Calculated properties

body-centered cubic Mo, (110) surface, slab thickness = 8.8 Å; revPBE; workfunction: 4.48 eV; vs measured: work function 4.95 eV ((110) face)
W2TaN3 [P-6m2], (11-20) surface, slab thickness = 8.7 Å; PBE; workfunction: 4.43 eV
FeB-type TiSi [Pnma], (010) surface, slab thickness = 3.6 Å; PBEsol; workfunction: 4.34 eV
bct In, (110) surface, slab thickness = 7.3 Å; PBE; workfunction: 4.04 eV; vs measured: In (I4/mmm): work function 4.09 eV (polycrystal, photoelectric effect)
Ti2TaSe6, substitutional P impurity at the Se site (next to 3 Ti) in a sheet, with 5.56% phosphorus; LDA; workfunction: 5.38 eV
TaAs2 [C2/m], (100) surface, 12.2 Å film; PBEsol; workfunction: 4.79 eV
alpha-MoB2 [P6/mmm], (11-20) surface, slab thickness = 13.6 Å; r²SCAN+rVV10; workfunction: 5.33 eV
B20 RuGe [P213], (001) surface, slab thickness = 9.8 Å; HSE06; workfunction: 4.66 eV
Co [Fm-3m], (110) surface, slab thickness = 7.5 Å; r2SCAN; workfunction: 4.54 eV; vs measured: Co (fcc, Fm-3m): work function 5 eV
TiMo3N2 [Imm2], (100) surface, 6.4 Å film; PBE; workfunction: 3.92 eV
Sn3Si [I-42d], (110) surface, 11.2 Å film; PBEsol; workfunction: 4.25 eV
PtReS2Te2 [Imm2], (110) surface, slab thickness = 10.2 Å; PBE; workfunction: 5.00 eV